DFT results

We ran r2SCAN on orthorhombic FeGeMn6Os in Pmn2_1, orthorhombic and found that its theoretical VBM–CBM gap is 0.00 eV. When tetragonal Cl2O2Re in I4/mmm, tetragonal is calculated with r2SCAN+rVV10, the maximum local moment m_max is 0.25 Bohr magnetons, the saturation magnetic polarisation J_s is 0.00 T, the magnitude of the spin polarisation of the Fermi-level density of states is 0.0 % and the energy advantage of parallel spin alignment over the best alternative arrangement is -4 meV per magnetic atom. We ran r2SCAN+U on monoclinic Be2Cl5I2Mo in Pc, monoclinic and found that its E_form is -1.25 eV/atom. When tetragonal AgAl2LiS4 in I-4, tetragonal is calculated with r2SCAN, the theoretical VBM–CBM gap is 3.29 eV. We ran PBE on monoclinic Al8CoTi3 in C2/m, monoclinic and found that its ρ is 3.83 g/cm³, its formation energy ΔE_cp relative to the most competing phases is 27 meV/atom, its cohesive energy (E_coh) is 4.44 eV/atom and its density of states at the Fermi level is 0.45 per eV per atom. We ran r2SCAN+U on monoclinic F5Ti2 in C2/c, monoclinic and found that its ρ is 3.31 g/cm³. When orthorhombic LiZn(CO3)(OH) in Pmn2_1, orthorhombic is calculated with HSE06, the theoretical direct gap E_g^dir is 5.82 eV, the ρ is 2.93 g/cm³ and the formation energy ΔE_cp relative to the most competing phases is -16 meV/atom. When CuHgO2 in P21/c is calculated with r2SCAN, the ρ is 9.42 g/cm³, the formation energy ΔE_cp relative to the most competing phases is 42 meV/atom and the cohesive energy (E_coh) is 3.05 eV/atom. We ran HSE06 on Li4Cr3MoO8 in C2 and found that its E_form is -2.21 eV/atom. When tetragonal Fe3O4 in I4_1/amd, tetragonal (transition: Curie) is calculated with PBE+U linear response, mean field, the mean-field Curie temperature from linear-response theory is 390 K. We ran r2SCAN+rVV10 on Cr2V3I12 in C2/m and found that its theoretical direct gap E_g^dir is 0.37 eV. We ran r2SCAN+rVV10 on Rb2CuInCl6 in I4/mmm and found that its volume is 25.3 A^3/atom. When rhombohedral K3PrS3 in R3c, rhombohedral is calculated with r2SCAN (remark: 4f moments left out), the magnetization M is 0.00 μB/atom. When cubic Na3SbSe4 is calculated with DD-r2SCANH with spin-orbit coupling, the offset of the lowest direct gap above the band gap computed with DD-r²SCANH is 0.00 eV. We ran r2SCAN on trigonal NbPb3S6 in P-31c, trigonal and found that its volume is 26.4 A^3/atom. We ran r2SCAN on monoclinic Br6RaTh in C2/c, monoclinic and found that its magnetization M is 0.00 μB/atom. We ran r2SCAN on hexagonal ordered Ba0.5Sr0.5InSn in P6_3/mmc, hexagonal and found that its ρ is 5.72 g/cm³, its formation energy ΔE_cp relative to the most competing phases is 5 meV/atom, its cohesive energy (E_coh) is 3.18 eV/atom and its density of states at the Fermi level is 0.29 per eV per atom. When orthorhombic AlFO in Pmmn, orthorhombic is calculated with r2SCAN+D4, the magnetization M is 0.00 μB/atom. When double perovskite Cs2NaVCl6 in Fm-3m is calculated with PBE, the magnetization M is 0.20 μB/atom. We ran r2SCAN on La5Co3Te4 in R-3m and found that its ρ is 6.42 g/cm³, its formation energy ΔE_cp relative to the most competing phases is 26 meV/atom, its cohesive energy (E_coh) is 4.78 eV/atom and its density of states at the Fermi level is 0.60 per eV per atom. We ran PBE on monoclinic PbS in P2_1/m, monoclinic and found that its magnetization M is 0.00 μB/atom. We ran r2SCAN+U on triclinic FeO3Ti in P-1, triclinic and found that its volume is 10.7 A^3/atom. When FeO3Ti (R-3) is measured, the volume is 10.53 Å³/atom (diffraction). When orthorhombic AlBeMnO4 in Imma, orthorhombic is calculated with r2SCAN+U, the bulk elastic modulus is 201 GPa. We ran PBE on layered perovskite O4Sr2Ti and found that its bulk elastic modulus is 126 GPa.